{"formula": "FeNbCl6 (iron niobium chloride)", "sg": "#2", "xc": "r²SCAN+U", "volume per atom [Å^3/atom]": 23.2}
{"formula": "CoFeVO4 (cobalt iron vanadium oxide)", "sg": "#8", "xc": "r²SCAN", "volume per atom [Å^3/atom]": 10.4}
{"formula": "BaLa2O4 (barium lanthanum oxide)", "sg": "#227", "xc": "r²SCAN", "net magnetization [Bohr magnetons per atom]": 0.00}
{"formula": "Mn5FeIr2Ge", "sg": "Pmn21", "xc": "r²SCAN", "ρ [g/cm^3]": 10.68, "decomposition energy (negative if stable) [meV per atom]": 88, "E_coh [eV atom⁻¹]": 4.57, "D(EF) [per eV per atom]": 0.54}
{"formula": "F3O3PSr2", "sg": "#9", "xc": "HSE06", "calculated smallest direct gap [eV]": 7.32}
{"formula": "BiAl4Se5", "sg": "P1", "xc": "r²SCAN+rVV10", "volume per atom [Å^3/atom]": 26.0}
{"formula": "CN2Ni", "sg": "#194", "measured": "volume = 9.98 Å³/atom (293 K, diffraction)", "xc": "PBE", "volume per atom [Å^3/atom]": 9.9}
{"formula": "KUTaO6", "sg": "Cmme", "xc": "r²SCAN", "net magnetization [Bohr magnetons per atom]": 0.00}
{"formula": "CaO2 (calcium oxide)", "sg": "#14", "measured": "CaO2 (I4/mmm): formation enthalpy = -661 kJ/mol (298 K)", "xc": "r²SCAN", "ΔHf [eV atom⁻¹]": -2.16}
{"formula": "rock-salt CaS", "xc": "an optimally tuned hybrid (PBE-based)", "calculated difference between the minimum direct gap and the fundamental gap with the optimally tuned hybrid functional [eV]": 0.97, "short-range HFX fraction αSR (tuned) [%]": 35.6, "mean-square spread of the Wannier orbital chosen for optimal tuning [Å²]": 2.09}
{"formula": "GdH3O3", "sg": "#161", "xc": "r²SCAN+rVV10", "calculated energy gap [eV]": 4.74}
{"formula": "CsMgScF6", "sg": "F-43m", "xc": "r²SCAN", "ρ [g/cm^3]": 3.77, "E_coh [eV atom⁻¹]": 5.09}
{"formula": "Co2O3 (cobalt oxide)", "sg": "#12", "measured": "Co2O3 (hexagonal): density = 5.18 g/cm³", "xc": "r²SCAN+U", "ρ [g/cm^3]": 5.66, "decomposition energy (negative if stable) [meV per atom]": 115}
{"formula": "SrZn2P2 (strontium zinc phosphide)", "sg": "#164", "measured": "smallest direct gap = 1.89 eV (powder, diffuse reflectance)", "xc": "HSE06", "calculated smallest direct gap [eV]": 1.82}
{"formula": "chalcopyrite AgAlSe2", "xc": "PBE", "ΔHf [eV atom⁻¹]": -0.62}
{"formula": "BaCuS2 (barium copper sulfide)", "sg": "#64", "xc": "r²SCAN", "volume per atom [Å^3/atom]": 21.8}
{"formula": "CsTa3S6", "sg": "P-62m", "xc": "r²SCAN+rVV10", "maximum local magnetic moment [μB]": 0.06, "μ_0M_s [T]": 0.02, "unsigned degree of spin polarisation at EF [%]": 12}
{"formula": "Na2NiFeO4 (sodium nickel iron oxide)", "sg": "#82", "xc": "r²SCAN+U", "net magnetization [Bohr magnetons per atom]": 0.25}
{"formula": "Mn(AsF6)2", "sg": "R-3", "xc": "r²SCAN+U", "ρ [g/cm^3]": 3.65}
{"formula": "Sc-Co-Sn compound ScCoSn", "sg": "#62", "xc": "HSE06", "calculated energy gap [eV]": 0.00}
{"formula": "Br2GeH2", "sg": "#4", "xc": "r²SCAN+D4", "volume per atom [Å^3/atom]": 22.5}
{"formula": "TiCuSi2", "sg": "P4/nmm", "xc": "r²SCAN", "shear modulus G [GPa]": 99, "Young's modulus [GPa]": 241}
{"formula": "Li4Cr3VO8 (lithium chromium vanadium oxide)", "sg": "#12", "xc": "r²SCAN+U", "net magnetization [Bohr magnetons per atom]": 0.06}
{"formula": "Ni2FeO4", "sg": "Fd-3m", "xc": "r²SCAN", "ρ [g/cm^3]": 5.73, "decomposition energy (negative if stable) [meV per atom]": -10, "E_coh [eV atom⁻¹]": 4.98, "D(EF) [per eV per atom]": 0.37}
{"formula": "Cs4PbMnS4", "sg": "I222", "xc": "PBE", "net magnetization [Bohr magnetons per atom]": 0.00}
{"formula": "Na-Cd-Bi compound Na3Cd2Bi3", "sg": "#63", "xc": "r²SCAN+rVV10", "net magnetization [Bohr magnetons per atom]": 0.00}
{"formula": "CsCdSb (cesium cadmium antimonide)", "sg": "#109", "xc": "HSEsol", "ρ [g/cm^3]": 5.50, "decomposition energy (negative if stable) [meV per atom]": 142}
{"formula": "CrVMoO6 (chromium vanadium molybdenum oxide)", "sg": "#12", "xc": "r²SCAN", "ΔHf [eV atom⁻¹]": -2.37}
{"formula": "ScNbVB6", "sg": "P-6m2", "xc": "r²SCAN", "volume per atom [Å^3/atom]": 9.0}
{"formula": "ordered AgTe0.5S1.5", "sg": "#9", "xc": "r²SCAN", "ΔHf [eV atom⁻¹]": -0.09}
{"formula": "Li2Yb8O9 (lithium ytterbium oxide)", "sg": "#162", "xc": "HSE06", "calculated energy gap [eV]": 0.93}
{"formula": "chalcopyrite As2SiZn", "xc": "PBEsol", "volume per atom [Å^3/atom]": 21.3}